At the DFT (PBEsol) level, Ga3MnLa3Ge2 (P-62m) (remark: not the ground state) shows a formation enthalpy of -0.60 eV/atom.

According to r2SCAN meta-GGA, Pd3K2Se4 (Fmmm) has a formation enthalpy of -0.81 eV/atom.

According to DFT-LDA, LaH2Cl (R-3m) (remark: doubtful: it includes the strain energy of another functional's geometry) has a formation enthalpy of -1.38 eV/atom.

According to DFT-LDA, IrCo2Mo2Si4 (Cm) (remark: doubtful: it includes the strain energy of another functional's geometry) has a formation enthalpy of -0.40 eV/atom.

According to PET-OMAD-S (machine-learned potential), an isolated sheet of BiZnCu (Cmcm) (number of layers: 1) (remark: doubtful: it includes the strain energy of another functional's geometry) has a formation enthalpy of 0.03 eV/atom.

According to r2SCAN meta-GGA, Al4CuNi5 (P4/mmm) has a formation enthalpy of -0.54 eV/atom.

When Cu4Ti (Pnma) is measured, the formation enthalpy is -27.65 kJ/mol (calorimetry). At the HSE06 hybrid DFT level, beta-Cu4Ti (remark: doubtful: it includes the strain energy of another functional's geometry) shows a formation enthalpy of -0.04 eV/atom.

According to N12, ZrNiZn3 (P21/m) (remark: doubtful: it includes the strain energy of another functional's geometry) has a formation enthalpy of -0.25 eV/atom.

At the DFT (PBEsol) level, Ga5Sb2AsSe3 (Pmm2) shows a formation enthalpy of -0.31 eV/atom.

According to r²SCAN+D3(BJ)-ATM, In2MgPo4 (I-42m) (remark: doubtful: it includes the strain energy of another functional's geometry) has a formation enthalpy of -0.42 eV/atom.

According to HSE06 hybrid DFT, Al5NiPt3 (P3m1) (remark: doubtful: it includes the strain energy of another functional's geometry) has a formation enthalpy of -0.81 eV/atom.

According to r²SCAN+D3(BJ), Cu2P (Fm-3m) has a formation enthalpy of -0.12 eV/atom.

At the r²SCAN+SOC level, Ti2NbSe6 (C2/m) (remark: doubtful: it includes the strain energy of another functional's geometry) shows a formation enthalpy of -1.17 eV/atom.

At the rev-vdW-DF2 level, PbSnIn2Pt4Ba4Ge8 (I4mm) (remark: doubtful: it includes the strain energy of another functional's geometry) shows a formation enthalpy of -0.57 eV/atom.

According to r2SCAN meta-GGA, BaThSb2 (R-3m) has a formation enthalpy of -1.29 eV/atom.

According to r2SCAN meta-GGA, Ga2Pd3Mg3 (Cmcm) has a formation enthalpy of -0.58 eV/atom.

According to HSE06 hybrid DFT, V2AlTiC4 (C2/m) (remark: doubtful: it includes the strain energy of another functional's geometry) has a formation enthalpy of -0.43 eV/atom.

At the DFT-LDA level, ScZrN2 (R-3m) (remark: doubtful: it includes the strain energy of another functional's geometry) shows a formation enthalpy of -2.37 eV/atom.

According to GAM, CuBaO4 (P-1) (remark: doubtful: it includes the strain energy of another functional's geometry) has a formation enthalpy of -0.87 eV/atom.

According to mBEEF, Ga3Al3PAs2Sb3 (Cm) (remark: doubtful: it includes the strain energy of another functional's geometry) has a formation enthalpy of -0.35 eV/atom.

According to PET-OMat-S (machine-learned potential), CdRbK3P2 (R3m) has a formation enthalpy of -0.35 eV/atom.

At the DFT (PBEsol) level, LaNaCs2Br2Cl4 (I4/mmm) shows a formation enthalpy of -2.12 eV/atom.

According to DFT-LDA, InSiTe3 (P-31m) has a formation enthalpy of -0.18 eV/atom.

According to DFT (PBEsol), Sn2LaO6 (I-42m) has a formation enthalpy of -1.90 eV/atom.